Simulation summary

Sr2ZnSe2F2 [P-4m2, tetragonal] / r2SCAN (remark: without LO-TO splitting) / highest zone-center phonon: 313 cm-1
silver nitrate (AgNO3) [R-3c, rhombohedral] / PBEsol (remark: without LO-TO splitting) / highest zone-center phonon: 1289 cm-1
La3YO8 [Cm, monoclinic] / PBEsol (remark: without LO-TO splitting) / highest zone-center phonon: 886 cm-1
Ni4Ag [R-3m] / PBEsol / density of states within about 0.2 eV of the Fermi level: 1.478 states/eV per atom / spin polarisation near the Fermi level: -75.20 % / shear modulus (Hill average): 76.79 GPa / Young's modulus (Hill average): 203.5 GPa / elastic constant C11: 330.7 GPa / elastic constant C12: 147.9 GPa
rock-salt indium arsenide, +2% (001) biaxial strain, out-of-plane dimension fixed / HSE06 / density of states within about 0.2 eV of the Fermi level: 0.517 states/eV per atom / mean Fermi velocity: 8.586 10⁵ m/s / energy relative to the unstrained cell: 9.899 meV/atom / mean in-plane stress, positive in tension: 3.282 GPa
VCo3Al2 [P4/mmm, tetragonal], +1.2% [001] uniaxial strain / HSE06 / magnetic moment: 0.48 μB/atom
Rb2HSeI [P21/m, monoclinic] / r2SCAN / volume: 37.9 Å³/atom
Sr2CdCu [R3m, rhombohedral] / rSCAN / density of states within about 0.2 eV of the Fermi level: 0.700 states/eV per atom / mean Fermi velocity: 5.005 10⁵ m/s
zinc-blende cadmium oxide / PET-OMAD-S (machine-learned potential) / volume: 16.2 Å³/atom [expt.: CdO (Fm-3m): volume 12.95 Å³/atom (diffraction)]
AgGeSb [F-43m, cubic] / r2SCAN / formation energy: 0.27 eV/atom
Ga3AlN4 [R3m, rhombohedral] / AM05 / volume: 11.1 Å³/atom
BaSi4O9 [C2, monoclinic] / HSE06 / calculated band gap: 6.21 eV
InAl2GaAs2Sb2 [Pm, monoclinic], +1.5% (010) biaxial strain, out-of-plane dimension fixed / HISS+SOC / calculated band gap: 0.80 eV
W2Ta3 [C2/m, monoclinic], using the Nb2Ta3 cell parameters / r²SCAN+SOC / density of states within about 0.2 eV of the Fermi level: 0.909 states/eV per atom
SrThBr6 [R-3, rhombohedral] / HSE06 / calculated smallest direct gap: 5.608 eV
In2Al5As7 [I-4m2, tetragonal] / PBEsol (remark: doubtful) / mean electronic relative permittivity: 10.73 / mean lattice thermal conductivity at 300 K: 16.74 W/(m K) / lattice thermal conductivity across the c axis at 300 K: 20.84 W/(m K) / mean lattice thermal conductivity at 300 K with a single isotope of each element: 16.76 W/(m K) / long-wavelength refractive index (mean over directions): 3.276
CsKPdO2 [C2/m, monoclinic], using the KRbPdO2 cell parameters / r2SCAN / mean distance to the nearest neighbour: 2.364 Å / mean distance from the Cs site to its 17 nearest neighbours: 3.238 Å
vanadium diselenide (VSe2) [Pnma, orthorhombic], using the HfSe2 cell parameters / HSE06 / calculated band gap: 0.00 eV
Cu3Si2 [R-3m, rhombohedral], +1.12% [0001]/[1-100] shear strain / HSE06 / density of states within about 0.2 eV of the Fermi level: 0.237 states/eV per atom / energy relative to the unstrained cell: 0.245 meV/atom / shear stress: 0.570 GPa
In2Ga2P3Sb [Cmm2] / PBEsol / bulk modulus: 65 GPa
ZnCdTi4O10 [Amm2, orthorhombic] / HSEsol (remark: doubtful) / electron effective mass: 1.41 m_e
vanadium ditelluride (VTe2) [P-3m1, trigonal] / HISS / largest spin moment on one atom: 2.037 μB
IrCu2 [Immm, orthorhombic] / HSE06 / density of states within about 0.2 eV of the Fermi level: 0.320 states/eV per atom / mean Fermi velocity: 8.739 10⁵ m/s
Rb2YScS4 [P2/m, monoclinic] / r2SCAN / volume: 25.9 Å³/atom
LiSc2NbO6 [R3, rhombohedral], +1.5% isotropic strain within the (0001) plane / MACE-MPA-0 (machine-learned potential) / volume: 12.3 Å³/atom
Ti3CuZn2 [P4/mmm, tetragonal] / PBEsol / bulk modulus: 127 GPa
W4Si3Ge [C2/m, monoclinic] / PET-MAD-S 1.6 (machine-learned potential) (remark: without LO-TO splitting) / highest zone-center phonon: 478 cm-1
YScSe2 [P4/mmm, tetragonal] / MS-B86bl / formation energy: -1.65 eV/atom
SrPbSO6 [P312, trigonal] / HISS+SOC / calculated band gap: 4.30 eV
NaSr2LaS4 [P2/m] / r2SCAN / formation energy: -2.29 eV/atom
Ag2PtF6 [R-3, rhombohedral], +0.75% [1-100]/[0001] shear strain / r2SCAN / static dielectric constant: 6.4
tetradymite-type Sb2SeTe2 [R-3m], +4.5% shear strain between [1-100] and [0001] / HSE06+D3(BJ) (remark: doubtful: the gap is so narrow that the bands may be crossed or inverted) / calculated smallest direct gap: 0.042 eV [expt.: unstrained Sb2SeTe2 (R-3m): band gap 0.34 eV (296 K, optical transmission)]